DFT results

Formula; Symmetry; Case; Theory; Computed smallest direct gap [eV]; lab value
Al3As2Sb; P3m1; (11-20) slab, film thickness 4.1 Å; HSE06; 2.657; -
PbC2O4; P-1; sheet, 1 layer; HSE06@PBE; 4.596; -
Mg2CdO3; I4/mmm; (110) slab, film thickness 4.4 Å; PBE0@PBE; 4.463; -
ordered Na1.5Li1.5Bi; P-6m2; -; PBE+D3(BJ); 0.197; -
In5GaSe4S2; Cm; free-standing 2D crystal, 1-layer; HSE06@PBE; 2.420; -
wolframite-type MgWO4; P2/c; (001) slab, film thickness 9.9 Å; HSE06@PBE; 5.158; bulk MgWO4 (wolframite, P2/c): band gap 4.06 eV (direct, optical absorption)
WSeS; C2/m; free-standing 2D crystal, 2-layer stack; LDA; 1.596; WSeS (alloy, P63/mmc): optical gap 1.77 eV (1 layer, micro-photoluminescence peak)
zircon-type LuVO4; -; (110) slab, film thickness 9.9 Å; HSE06; 4.213; bulk LuVO4 (I41/amd): band gap 3.76 eV (optical absorption)